GLLB-SC run on ordered Ga0.5Al0.5N in P4/mmm, +2% biaxial strain parallel to (100) finished: calculated band gap = 2.09 eV
HSE06 run on TaCaP2 in R-3m finished: calculated band gap = 0.00 eV
DD-r2SCANH run on Zn2CdMg2Se5 in R3m, +1% biaxial strain parallel to (0001) finished: calculated band gap = 2.75 eV
HSE06 run on Ga3AlN4 in Cm finished: calculated band gap = 1.66 eV; vs experiment: Al0.25Ga0.75N (alloy): optical gap = 4.2 eV (film, nanostructure, 10 K, approximate absorption edge, waveguide layer in GaN quantum dot heterostructure, photoluminescence excitation)
r2SCAN+D3(BJ) run on BaSeSO6 in R3, +1.6% biaxial strain parallel to (0001), zero out-of-plane strain finished: calculated band gap = 4.31 eV
DSH run on rutile GeO2, [001]–[100] shear strain: +5.4% finished: calculated band gap = 5.11 eV; vs experiment: unstrained GeO2 (rutile, P42/mnm): band gap = 4.6 eV (single crystal, spectroscopic ellipsometry)
HSE06 run on Ba4PI4Br in C2/m, +1.6% biaxial strain parallel to (100) finished: calculated band gap = 2.45 eV
DD-PBE0 run on CdFr2Te2 in Ibam, at the lattice parameters of Fr2ZnTe2 finished: calculated band gap = 2.91 eV
GGA-PBEsol run on CaBa2Se3 in P-3m1, at the lattice parameters of Ba2CaS3 finished: calculated band gap = 1.42 eV
HSE06 run on InGaAl2N4 in R3m, -3.6% biaxial strain in the (0001) plane finished: calculated band gap = 1.95 eV
HSE06 run on V2Ta4C3 in P3m1, at the lattice parameters of Ta4Nb2C3 finished: calculated band gap = 0.00 eV
HSE06 run on AgSbF6 in R-3 finished: calculated band gap = 4.12 eV
LDA run on In3Al3Co4Mn2 in I4/mmm finished: calculated band gap = 0.00 eV
HSE06 run on InAs in Pa-3 finished: calculated band gap = 0.00 eV; vs experiment: InAs (zincblende, F-43m): band gap = 0.35 eV (300 K)
DD-r2SCANH run on hexagonal Ga2S3 finished: calculated band gap = 3.51 eV; vs experiment: Ga2S3 (α): band gap = 3.42 eV (77 K, transmission and reflectivity)
r2SCAN+D3(BJ) run on ordered SnS1.5Se0.5 in P-3m1 finished: calculated band gap = 1.52 eV
MS1 run on Co3Pt2 in R-3m finished: calculated band gap = 0.00 eV
DD-r2SCANH run on 2H-CuScO2 in P63/mmc, -1% uniaxial strain parallel to [0001] finished: calculated band gap = 4.09 eV; vs experiment: unstrained CuScO2 (phase not stated): band gap = 3.5 eV
r²SCAN run on 4H-Ag, +2.4% uniaxial strain parallel to [11-20] finished: calculated band gap = 0.00 eV; vs experiment: unstrained Ag (Fm-3m): band gap = 0 eV (a metal, no gap)
HSE06 run on CuHf2Ge in P4/mmm finished: calculated band gap = 0.00 eV
HSE03 run on Ir3ScB2 in P6/mmm finished: calculated band gap = 0.00 eV
HSE06 run on ordered In0.5Al0.5Sb in R3m finished: calculated band gap = 1.05 eV
M08-SO run on Sn2CoI6 in C2/m, at the lattice parameters of CoPb2I6 finished: calculated band gap = 4.53 eV
MS2 run on Bi2NiLa in P4/nmm, at the lattice parameters of LaPdBi2 finished: calculated band gap = 0.00 eV
DD-PBE0 run on MoLi3O3F3 in R3, +1% biaxial strain parallel to (0001) finished: calculated band gap = 7.36 eV
HSE06 run on AlCa3 in P4/mmm, at the lattice parameters of Ca3Mg finished: calculated band gap = 0.00 eV
vdW-DF-C09 run on Mg2NF in I41/amd, under 20 GPa finished: calculated band gap = 2.58 eV
HSE06 run on Ga2YSr in Amm2, at the lattice parameters of SrCaGa2 finished: calculated band gap = 0.00 eV
HSEsol run on Pd2Ti2GeSi in R3m, +2.4% biaxial strain parallel to (0001) finished: calculated band gap = 0.82 eV
r2SCAN+D3(BJ) run on RuNb2 in P-3m1, under 2 GPa finished: calculated band gap = 0.00 eV
SCAN+rVV10 run on ordered In0.6Al0.4As in R3m, under 2 GPa finished: calculated band gap = 0.75 eV
r²SCAN run on Ag2Lu3YO4 in Amm2 finished: calculated band gap = 0.00 eV